Calculated properties

With GGA-PBE, we obtain for VMo [P4/nmm, tetragonal] a V/N of 14.5 Å³ per atom.
Calculations on HoCuPb [P6$_3$mc, hexagonal] with r²SCAN yield a V/N of 21.9 Å³ per atom.
Calculations on CrB [Cmcm, orthorhombic] with GGA-PBE yield a V/N of 8.3 Å³ per atom. In the lab, it shows a volume of 8.50 Å³/atom (diffraction).
With r2SCAN+rVV10, we obtain for HgNbO$_3$ [P$\bar{1}$, triclinic] a V/N of 14.9 Å³ per atom.
Calculations on NiBe$_2$ [I4/mmm, tetragonal] with GGA-PBE yield a V/N of 8.6 Å³ per atom.
Calculations on RbGeBr3 [Pc] with r2SCAN+rVV10 yield a V/N of 34.0 Å³ per atom. When RbGeBr3 (Pna21) is measured, the volume is 34.80 Å³/atom (diffraction).
With r2SCAN+D4, we obtain for HfNF [Pmmn, orthorhombic] a V/N of 13.1 Å³ per atom.
Calculations on alpha-Zn$_3$(BO$_3$)(PO$_4$) with r²SCAN yield a V/N of 11.0 Å³ per atom. In experiments on it, the volume is 10.90 Å³/atom (diffraction).
With r2SCAN+rVV10, we obtain for Tl$_2$CdSe$_2$ [P$\bar{4}$m2, tetragonal] a V/N of 28.7 Å³ per atom.
Calculations on Sr$_2$RhTaO$_6$ [P2$_1$/c, monoclinic] with r2SCAN+rVV10 yield a V/N of 12.4 Å³ per atom.
Calculations on Sr$_2$AlH$_4$I$_3$ [Pc, monoclinic] with r2SCAN+rVV10 yield a V/N of 26.9 Å³ per atom.
With GGA-PBE, we obtain for LaAu [Pm-3m] a V/N of 27.1 Å³ per atom.
Calculations on Gd$_5$Ni$_3$ [P$\bar{1}$, triclinic] with r²SCAN yield a V/N of 23.5 Å³ per atom.
Calculations on Cu$_3$GeS$_3$Cl [R3m, rhombohedral] with r²SCAN yield a V/N of 19.4 Å³ per atom.
Calculations on NdZn$_2$ [Imma, orthorhombic] with r²SCAN yield a V/N of 21.1 Å³ per atom. In the lab, NdZn2 (Imma) shows a volume of 21.44 Å³/atom (diffraction).
With r2SCAN+rVV10, we obtain for RhTeI [P$\bar{3}$m1, trigonal] a V/N of 26.8 Å³ per atom.
Calculations on Nd3CuAl5 [Amm2] (no spin) with r²SCAN yield a V/N of 22.5 Å³ per atom.
With GGA-PBE, we obtain for Cs1 Pb2 Pt1 Rh1 [C2/m, no. 12] a V/N of 30.7 Å³ per atom.
Calculations on Cs$_2$ThB$_6$O$_{12}$ [R$\bar{3}$, rhombohedral] with r2SCAN+rVV10 yield a V/N of 14.3 Å³ per atom.
With GGA-PBEsol, we obtain for Tm$_2$Ni$_4$InAl [Pmm2, orthorhombic] a V/N of 16.1 Å³ per atom.
With r2SCAN+D4, we obtain for ordered Ge$_{0.6}$Si$_{0.4}$Te [Cm, monoclinic] a V/N of 27.2 Å³ per atom.
With r²SCAN, we obtain for Cs$_2$PtAs$_2$ [Cmcm, orthorhombic] a V/N of 34.5 Å³ per atom.
With GGA-PBE, we obtain for KNi$_4$Se$_2$ [Cmmm, orthorhombic] a V/N of 17.5 Å³ per atom.
With r²SCAN, we obtain for Mg15Os6Sb2H36 [Imm2] a V/N of 9.9 Å³ per atom.
Calculations on Ba$_5$Pt$_3$Sb [P3m1, trigonal] with r2SCAN+rVV10 yield a V/N of 35.7 Å³ per atom.
Calculations on Pb$_2$SCl$_2$ [P$\bar{3}$m1, trigonal] with r2SCAN+rVV10 yield a V/N of 28.6 Å³ per atom.
Calculations on SrCu$_2$Si$_2$ [I4/mmm, tetragonal] with r²SCAN yield a V/N of 17.2 Å³ per atom. When it is measured, the volume is 17.64 Å³/atom (diffraction).
With r²SCAN, we obtain for Y5Pd2Tl [Cmcm] a V/N of 26.2 Å³ per atom.
Calculations on TiTaS4 [Cm] with r2SCAN+rVV10 yield a V/N of 19.6 Å³ per atom.
Calculations on Tb$_2$YNi$_2$ [C2/m, monoclinic] with r²SCAN yield a V/N of 22.5 Å³ per atom.
With r2SCAN+rVV10, we obtain for La2Rh3Ga [R-3m] a V/N of 18.8 Å³ per atom.
Calculations on Ir$_3$Sn$_3$B [P$\bar{6}$2m, hexagonal] with r²SCAN yield a V/N of 17.2 Å³ per atom.